DFT results

Q: What does r²SCANh give for orthorhombic MgAl$_2$O$_4$ (magnesium aluminate) [Cmcm]?
A: The computed band gap is 7.1 eV.

Q: What does GW (G₀W₀@r²SCAN) give for monoclinic Ba$_2$CuAgCd$_2$S$_5$ [Cm] (under biaxial strain of +2.25% in the (001) plane)?
A: The computed band gap is 1.8 eV.

Q: What does SCAN+rVV10 give for tetragonal TiCu$_2$Al$_2$ [I4/mmm]?
A: The magnetization M is 0.2 μB/atom.

Q: What does PBEsol give for monoclinic TaNbTiSi$_6$ [P2] (remark: without LO-TO splitting)?
A: The top zone-centre optical mode is 412 1/cm.

Q: What does PET-OMat-S (machine-learned potential) give for trigonal Sr$_2$CaO$_3$ [P$\bar{3}$m1]?
A: The G$_H$ is 58.17 GPa, the Hill-averaged Young's modulus is 143.2 GPa, the elastic stiffness coefficient c$_{11}$ is 163.3 GPa, the elastic stiffness coefficient c$_{12}$ is 51.39 GPa, the elastic stiffness coefficient c$_{13}$ is 49.90 GPa and the elastic stiffness coefficient c$_{33}$ is 170.3 GPa.

Task: estimate the MS-B86bl result for Sc2Ga3N5 [Imm2] (on the lattice of Sc2Al3N5).
Answer: computed band gap 2.7 eV

Q: What does SevenNet-l3i5 (machine-learned potential) give for tetragonal BaScGa [P4/nmm] (remark: doubtful: it relaxed to a cell whose proportions differ from the given one's by over 8%)?
A: The elastic stiffness coefficient c$_{44}$ is 13.31 GPa, the ν (Hill average) is 0.295, the longitudinal wave velocity of the polycrystalline aggregate is 3.164 km s⁻¹, the isotropic aggregate V$_S$ is 1.706 km s⁻¹ and the elastic Debye temperature θ$_D$ is 177.7 K.

Task: estimate the HSE06 result for tetragonal ZrWFe$_2$ [P4/mmm] (remark: doubtful; without LO-TO splitting).
Answer: top zone-centre optical mode 233 1/cm

Q: What does PET-MAD-S 1.6 (machine-learned potential) give for LaZnGa [Imm2]?
A: The G$_H$ is 24.49 GPa, the Hill-averaged Young's modulus is 59.11 GPa, the maximum zone-centre vibrational frequency of the computational cell is 171.1 1/cm, the ν (Hill average) is 0.207, the longitudinal wave velocity of the polycrystalline aggregate is 3.148 km s⁻¹ and the isotropic aggregate V$_S$ is 1.913 km s⁻¹.

Task: estimate the optB86b-vdW result for rhombohedral BaPdCdGa [R3m] (-1% uniaxial strain parallel to [0001]).
Answer: average DOS within approximately ±0.2 eV of the Fermi level 0.638 states/eV per atom and mean carrier speed at the Fermi energy 4.551 10⁵ m/s

Task: estimate the PBEsol result for orthorhombic ordered AgGe$_{0.5}$Si$_{0.5}$S$_2$ [Fmm2].
Answer: isotropic aggregate V$_S$ 1.895 km s⁻¹ and elastic Debye temperature θ$_D$ 231.5 K

Task: estimate the LDA result for tetragonal Pb$_4$SnS$_3$Se$_2$ [I4mm].
Answer: E$_{form}$ -0.5 eV per atom

Task: estimate the MACE-MPA-0 (machine-learned potential) result for tetragonal V$_2$SiO$_5$ [I4$_1$/amd] (-3% uniaxial strain parallel to [001]).
Answer: total energy per atom referenced to zero strain 5.090 meV per atom and longitudinal stress in uniaxial tension (+) or compression (−) -4.628 GPa

Q: What does r2SCAN give for Cs2RbKH4 [P4/mmm]?
A: The mean clamped-ion dielectric constant is 2.745, the static refractive index n(0) averaged over directions is 1.657 and the signed birefringence (n$_ε$ − n$_ω$) is -0.010.

Q: What does PET-MAD-S 1.6 (machine-learned potential) give for rhombohedral BaLa$_2$SnO$_6$ [R3]?
A: The V/N is 17 A^3/atom.

Task: estimate the PBEsol result for RuO2 [P42/mnm] (+3% biaxial strain in the (110) plane).
Answer: V/N 11 A^3/atom
Experiment gives unstrained RuO2 (P42/mnm) a volume of 10.46 Å³/atom (diffraction).